Computed values

γ-Si3N4 (Fd-3m), ε_biax = +1.5% in the (001) plane by DFT-PBEsol => volume 8 Å^3/atom [lab value: unstrained Si3N4 (P63/m): volume 10.39 Å³/atom (150 K, diffraction)]
hexagonal Al2NP (P-6m2), under an applied pressure of 6 GPa by DFT (LDA) => volume 15 Å^3/atom
triclinic Na2ZnSnO4 (P1) by DFT (LDA) => volume 11 Å^3/atom
monoclinic Ti3SnO8 (C2/m), ε_biax = +1.2% in the (001) plane by DFT (LDA) => volume 11 Å^3/atom
monoclinic Cu2GaAlO4 (P2/m), under an applied pressure of 7.5 GPa by PET-OMAD-S (machine-learned potential) => volume 10 Å^3/atom
monoclinic AlInCu2 (P2/m) by DFT-PBE => volume 16 Å^3/atom
WMo3S3Te5 (Pm) by rev-vdW-DF2 => volume 23 Å^3/atom
trigonal Zn2Ga2S5 (P-3m1) by vdW-DF-C09 => volume 17 Å^3/atom